Crystal	Symmetry	Case	Method	Remark	Result	lab value
ordered Hf0.8Zr0.2S2	-	2D form, uniaxial strain of +2% in the sheet plane, transverse to the shortest primitive vector	DFT-PBE	-	ionization energy 6.38 eV	-
In2GaSb3	P-3m1, #164	-	vdW-DF-C09	-	density of states within about 0.2 eV of the Fermi level 0.584 states/eV per atom	-
ordered Sn0.75Si0.25O2	R-3, #148	ε_[11-20] = +2%, uniaxial	DFT-PBE	doubtful	hole mass (harmonic mean over directions) 2.234 m_e	-
PrFe2Se4	Cccm, #66	-	DFT-PBE	-	lattice constant a 5.972 Å; lattice constant b 10.56 Å; lattice constant c 10.59 Å	-
cubic perovskite lead hafnate	-	-	DFT (LDA)	-	volume 13.6 Å³/atom	PbHfO3 (Pbam): volume = 14.10 Å³/atom (100 K, diffraction)
Al3PAs2	P3m1, #156	-	DFT-PBEsol	without LO-TO splitting	highest zone-center phonon frequency 426 cm-1	-
ordered Si0.5Sn0.5	P3m1, #156	-	vdW-DF-cx	-	volume 27.6 Å³/atom	-
fluorite-type CoSi2	Fm-3m	+3% biaxial strain in the (001) plane	DFT-PBE	-	density of states within about 0.2 eV of the Fermi level 0.368 states/eV per atom; mean Fermi velocity 6.983 10⁵ m/s; energy relative to the unstrained cell 14.74 meV/atom; mean in-plane stress, positive in tension 6.232 GPa	-
MgZn2S2Se	P3m1, #156	under biaxial strain of -3% in the (0001) plane	vdW-DF-C09	-	energy relative to the unstrained cell 15.24 meV/atom; mean in-plane stress, positive in tension -3.817 GPa	-
NaCrAs2O7	P21, #4	-	PBE+U	-	lattice constant a 5.063 Å; lattice constant b 8.277 Å; lattice constant c 7.540 Å; β of the conventional cell 108.3 °	-
BiSbS3	R3m, #160	-	PET-MAD-S 1.6+D3(BJ) (machine-learned potential)	without LO-TO splitting	highest zone-center phonon frequency 284 cm-1	-
cubic perovskite potassium niobate	-	-	HSE03	-	calculated band gap 2.50 eV	-
Ba2LuNbO6	Fm-3m, #225	-	DFT-PBE	-	shear modulus (Hill average) 87.63 GPa; Young's modulus (Hill average) 218.1 GPa; elastic constant C11 277.6 GPa; elastic constant C12 74.40 GPa; elastic constant C44 79.38 GPa	-
LuAu2In	Fm-3m, #225	under biaxial strain of -3% in the (001) plane	SevenNet-l3i5 (machine-learned potential)	-	volume 20.5 Å³/atom	unstrained LuAu2In (Fm-3m): volume = 19.84 Å³/atom (diffraction)
ordered Ga0.75Al0.25P	Amm2, #38	under 1.5 GPa pressure	rSCAN	-	calculated band gap 1.88 eV	-
Pb2SSe	-	sheet, -0.75% biaxial strain in its plane	WC	doubtful	ionization energy 4.31 eV	-